{"formula": "KLiPdCl6", "sg": "P312", "case": "-2.4% biaxial strain in the (11-20) plane, other dimensions held", "xc": "GGA-PBEsol", "remark": "without LO-TO splitting", "highest optical phonon frequency at Γ [cm^-1]": 357}
{"formula": "BaMgAg2V2O8", "sg": "P-3", "case": "+2.25% uniaxial strain along [1-100], other dimensions held", "xc": "HSE", "remark": "without LO-TO splitting", "highest optical phonon frequency at Γ [cm^-1]": 907}
{"formula": "In3AlAs3Sb", "sg": "Pmm2", "case": "at 0.5 GPa", "xc": "CHGNet 0.3.0 (machine-learned potential)", "remark": "without LO-TO splitting", "highest optical phonon frequency at Γ [cm^-1]": 237}
{"formula": "FeMnNi", "sg": "I4mm", "xc": "MACE-MPA-0 (machine-learned potential)", "remark": "without LO-TO splitting", "highest optical phonon frequency at Γ [cm^-1]": 215}
{"formula": "CdGa2S3Se", "sg": "P1", "xc": "HSE", "remark": "without LO-TO splitting", "highest optical phonon frequency at Γ [cm^-1]": 356}
{"formula": "wurtzite CdSe", "sg": "P6₃mc, no. 186", "case": "under biaxial strain of -1% in the (101̄0) plane", "xc": "HSE", "remark": "without LO-TO splitting", "highest optical phonon frequency at Γ [cm^-1]": 187}
{"formula": "LiO", "sg": "P42/mnm", "case": "+1.6% uniaxial strain along [100], other dimensions held", "xc": "HSE", "remark": "without LO-TO splitting", "highest optical phonon frequency at Γ [cm^-1]": 938, "measured": "unstrained LiO (P63/mmc): highest zone-centre phonon = 790 cm⁻¹ (powder, Raman)"}
{"formula": "VW3Se7Te", "sg": "P3m1", "xc": "r²SCAN+D3(BJ)", "remark": "without LO-TO splitting", "highest optical phonon frequency at Γ [cm^-1]": 359}